DFT results

When PtNiSi2 [Pmn21] is calculated with r²SCAN, the volume is 13.6 Å³/atom.

We ran r²SCAN on SiO2 [C2221] (-1.5% biaxial strain in the (100) plane) and found that its distance from silicon to the furthest atom in its first coordination sphere is 1.616 Å and its out-of-plane strain ε$_{⊥}$ for the (100) orientation is -0.725 %.

When ordered In$_{0.5}$Ga$_{0.25}$Al$_{0.25}$N [#8] is calculated with vdW-DF2 (remark: doubtful: it includes the strain energy of another functional's geometry), the enthalpy of formation is -0.49 eV/atom.

When KSn$_{4}$P$_{3}$O$_{12}$ [#161] ((0001) biaxial strain, ε = -2.4%) is calculated with GGA-PBE, the out-of-plane strain ε$_{⊥}$ for the (0001) orientation is 1.057 %.

We ran PBE+D3(BJ) on ZrCl4 [P2/c] (+2.4% uniaxial strain along [100], other dimensions held) (remark: without LO-TO splitting) and found that its highest-frequency Γ mode without LO–TO splitting is 394 cm^-1.

When Cu$_{3}$CdGe$_{4}$O$_{8}$ [#6] is calculated with GGA-PBE, the volume is 17.2 Å³/atom.

We ran LDA on 1T-platinum ditelluride (under 4.5 GPa pressure) and found that its volume is 22.6 Å³/atom. When PtTe2 (P-3m1) at ambient pressure is measured, the volume is 24.43 Å³/atom (diffraction).

We ran PET-OMat-S (machine-learned potential) on ordered Hg$_{0.25}$Zn$_{0.75}$S [#156] ((0001) biaxial strain, ε = -1.5%) and found that its E$_{strained}$ − E$_{unstrained}$ is 3.632 meV per atom and its mean biaxial stress (tension positive) is -1.841 GPa.

We ran WC on CoNiSi$_{4}$ (cobalt nickel silicide) [#123] and found that its DOS near E$_{F}$ (about ±0.2 eV) is 0.185 states/eV per atom.

We ran r2SCAN+rVV10+SOC on NbSiC$_{2}$ [#186] and found that its DOS near E$_{F}$ (about ±0.2 eV) is 0.382 states/eV per atom.

When intermetallic Ru$_{3}$Pt$_{2}$Ni$_{3}$ [#99] is calculated with rev-vdW-DF2, the DOS near E$_{F}$ (about ±0.2 eV) is 1.336 states/eV per atom.

When ordered W$_{0.5}$Mo$_{0.5}$ [#65] ((100) biaxial strain, ε = -2%) is calculated with GGA-PBEsol (remark: without LO-TO splitting), the highest-frequency Γ mode without LO–TO splitting is 275 cm^-1.

When hafnium silicate [#123] is calculated with HSE06, the calculated smallest direct gap is 1.413 eV.

When ordered Hf$_{0.25}$Zr$_{0.75}$O$_{2}$ [#21] ((100) biaxial strain, ε = +1.5%) is calculated with LDA, the conduction-band effective mass is 0.62 m0.

We ran SevenNet-l3i5 (machine-learned potential) on SrHfCu10 [P6/mmm] and found that its lowest zone-center optical phonon frequency (negative if imaginary) is 44.07 cm^-1.

We ran GGA-PBEsol on Ti$_{2}$ZrSnO$_{8}$ (titanium zirconium tin oxide) [#82] (uniaxial strain ε = +1.2% along [001]) and found that its calculated energy gap is 2.35 eV.